First-principles data

ε-Au₃In, +1.5% isotropic strain within the (001) plane by DFT-PBEsol -> volume per atom 18.0 Å³ per atom [experiment: unstrained Au3In (Pmmn): volume 17.98 Å³/atom (diffraction)]